Formula & Space group & System & Method & Remark & Result & measured \\
\hline
TaCo & R-3m, No. 166 & - & hybrid DFT (HSE06) & - & net magnetization 1.15 μ_B/atom & - \\
InGa3Al4As8 & C2, No. 5 & - & hybrid DFT (HSE06) & - & d_min(Ga–first shell) 2.455 angstrom; maximum first-shell bond length around gallium 2.485 angstrom & - \\
Cd3Zn5S4Se4 & P3m1 & at 2 GPa & hybrid DFT (HSE06) & - & ΔV/V0 -3.029 % & - \\
RbK2Cu3Sb2 & R-3m, No. 166 & on the lattice of RbK2Cu3As2 & DD-PBE0+SOC & - & calculated lowest direct bandgap 1.670 eV & - \\
Sc2O3 & P63mc & at 12 GPa & DFT (LDA) & - & calculated energy gap 1.69 eV & Sc2O3 (cubic, Ia-3) at ambient pressure: band gap 6.0 eV \\
C14H8Se2 & P21/c, No. 14 & - & r²SCAN+D3(BJ) & - & calculated density 2.013 g/cm^3; average nearest-neighbour interatomic distance 1.226 angstrom; cell length a 11.84 angstrom; unit cell dimension b 6.009 angstrom; lattice constant c 8.149 angstrom; β (conventional cell) 108.0 ° & a = 12.037, b = 6.025, c = 8.42 Å (on the paper's own axes) \\
CaAuAs & P4/nmm, No. 129 & - & PET-OMAD-S (machine-learned potential) & - & lowest zone-centre optic mode frequency (negative when imaginary) 32.28 cm-1 & - \\
Sn5Si4C & Imm2, No. 44 & - & DFT (r2SCAN) & - & calculated energy gap 0.00 eV & - \\
TiNiAl6 & C2/m, No. 12 & at 2.5 GPa & DFT-PBEsol & - & volume per atom 14.5 A^3/atom & - \\
MnRuBr6 & C2/m, No. 12 & -2.4% biaxial strain in the (010) plane, other dimensions held & rev-vdW-DF2 & - & mean density of states in a window of roughly ±0.2 eV centred on EF 0.767 states/eV per atom; spin polarisation near the Fermi level -12.86 %; largest single-site spin moment (m_max) 3.797 μB; E(ε) − E(0) 7.365 meV/atom; average in-plane stress (tensile positive) -1.938 GPa & - \\
HfNbS4 & P-3m1, No. 164 & +1.6% uniaxial strain along [1-100] & SCAN & - & mean density of states in a window of roughly ±0.4 eV centred on EF 0.358 states/eV per atom & - \\
IrCoNi4Al6 & I4mm, No. 107 & - & OFR2 & - & mean density of states in a window of roughly ±0.4 eV centred on EF 0.489 states/eV per atom & - \\
K2CaPbCl6 & Fm-3m & - & DFT-PBEsol & - & directionally averaged hole effective mass (harmonic mean) 0.969 mₑ; median ħω of optical transitions 7.693 eV & - \\
C2H4O2SSe & Pc & at 6 GPa & HSE06+D3(BJ) & without LO-TO splitting & highest optical phonon frequency at Γ 3281 cm-1 & - \\
gallium(II) oxide (GaO) & Imm2, No. 44 & - & DFT (LDA) & - & calculated energy gap 1.64 eV & - \\
carbon ditelluride (CTe2) & Ibam, No. 72 & - & rVV10 & - & volume per atom 33.2 A^3/atom & - \\